Calculated properties

compound	symmetry	case	measured	functional	remark	result
rhombohedral AlInMgO$_4$	No. 160	-	-	PBEsol	without LO-TO splitting	ω$_{max}$(Γ) 704 cm⁻¹
rhombohedral ordered Si$_{0.5}$Ge$_{0.25}$Sn$_{0.25}$(11$\bar{2}$0) slab	No. 160	8.2 Å thick hydrogen-passivated film	-	PBE	-	IP 4.59 eV
monoclinic Bi$_3$SbSe$_3$Te$_3$	No. 8	-	-	PBE+D3(BJ)	-	ΔE$_{mix}$ vs. C2/m Sb$_4$Se$_3$Te$_3$ and C2/m Bi$_4$Se$_3$Te$_3$ -1.252 meV per atom
hcp Fe	P63/mmc	(11-20) surface, 4.9 Å film	Fe (α, Im-3m): work function 4.48 eV (Richardson work function, not temperature-corrected, thermionic emission)	PBEsol	doubtful	work function Φ 4.59 eV
orthorhombic ordered In$_{0.25}$Al$_{0.125}$Ga$_{0.625}$	No. 69	Hg substituting for Ga ($\mathrm{Hg_{Ga}}$) (12-fold site), 20% Hg doping	-	PBE	-	unit-cell parameter a 6.289 Å; cell length b 8.636 Å; mean distance between the dopant and its 12 nearest neighbours 3.103 Å; relative change in mean atomic volume 4.139 %
AsGa(110) slab	-	thickness t = 10.2 Å	ionisation energy 5.5 eV (zinc blende, single crystal, (110) face, cleaved in UHV)	PBE+D3(BJ)	-	IP 4.92 eV
InGa2P3	Cmc21	(110) surface, 3.9 Å film	-	PBE	-	surface energy σ 0.47 J m⁻²
orthorhombic ordered Ta$_{0.5}$Nb$_{0.5}$N(100) slab	No. 44	thickness t = 5.9 Å	-	PET-OMAD-S (machine-learned potential)	-	surface energy σ 2.91 J m⁻²
tetragonal HfN$_3$NbZr(110) slab	No. 107	thickness t = 8.9 Å	-	PW91	-	calculated energy gap 0.00 eV
orthorhombic ordered W$_{0.25}$Mo$_{0.75}$C	No. 25	neutral Mo monovacancy ($\mathrm{V_{Mo}}$) (site 2 of 2), relative to the pure elements, supercell of 32 atoms	-	LAK	doubtful: it includes the strain energy of another functional's geometry	E$_{form}$ 5.80 eV
hexagonal HfMoN$_2$	No. 187	-	-	PBEsol	-	N(E) within ~0.2 eV of E$_F$ 0.283 states/eV per atom; average Fermi velocity 2.382 10⁵ m/s; Voigt–Reuss–Hill shear modulus 196.4 GPa; Young's modulus (Voigt–Reuss–Hill average) 487.7 GPa; second-order elastic constant C$_{11}$ 550.6 GPa; second-order elastic constant C$_{12}$ 182.1 GPa
orthorhombic ordered WS$_{0.5}$Se$_{1.5}$	No. 26	2D form, 2 monolayers	-	optB88-vdW	doubtful	IP 5.51 eV
orthorhombic ordered NiGe$_{0.5}$Si$_{0.5}$	No. 31	-	-	PBE	-	atomic volume 13.0 Å^3/atom
rhombohedral ordered RuGe$_{0.25}$Si$_{0.75}$	No. 146	neutral Ge monovacancy ($\mathrm{V_{Ge}}$), relative to the pure elements, supercell of 32 atoms	-	PBE	-	E$_{form}$ 2.22 eV
triclinic ordered In$_{0.5}$Ga$_{0.5}$Sb	No. 1	-	-	PBEsol	-	unit-cell parameter a 4.455 Å; cell length b 7.766 Å; c 11.79 Å
orthorhombic NiSi(001) slab	No. 59	thickness t = 18.7 Å	-	r²SCAN	doubtful: it includes the strain energy of another functional's geometry	surface energy σ 2.05 J m⁻²
trigonal CeO$_3$Sr	No. 156	neutral Sr monovacancy ($\mathrm{V_{Sr}}$), -1.5% biaxial epitaxial strain on (0001) (ordered-phase indexing), 45-atom simulation cell	-	r²SCAN	-	total magnetic moment per cell 2 Bohr magnetons; largest on-site spin moment 0.492 Bohr magnetons
CuAu-ordered GaSb$_{0.5}$As$_{0.5}$	-	neutral interstitial Sb ($\mathrm{Sb_{i}}$), simulation box of 32 atoms	-	PBE+D3(BJ)	doubtful: the moment doesn't fit the electron count, so bands are partly filled on this k-mesh	total magnetic moment per cell 0.782 Bohr magnetons; largest on-site spin moment 0.243 Bohr magnetons
rhombohedral ordered In$_{0.8}$Al$_{0.2}$Sb(11$\bar{2}$0) slab	No. 160	thickness t = 9.1 Å	-	vdW-DF2	doubtful: it includes the strain energy of another functional's geometry	surface energy σ 0.34 J m⁻²
Ni2Cu5	C2/m	-	-	MACE-MPA-0 (machine-learned potential)	-	Voigt–Reuss–Hill shear modulus 57.66 GPa; Young's modulus (Voigt–Reuss–Hill average) 152.9 GPa
WO3	Pm-3m	-	a = 3.772 Å (powder)	PBEsol	-	unit-cell parameter a 3.801 Å
Li2NbBiO6	R-3	-	-	vdW-DF-cx	-	electron effective mass m* 0.75 m₀
orthorhombic O$_5$SnW	No. 26	-	-	r²SCAN	-	atomic volume 13.2 Å^3/atom
monoclinic NbS$_3$SeW	No. 8	2D form, layer number N = 1	-	PBE+D3(BJ)	doubtful	work function Φ 5.83 eV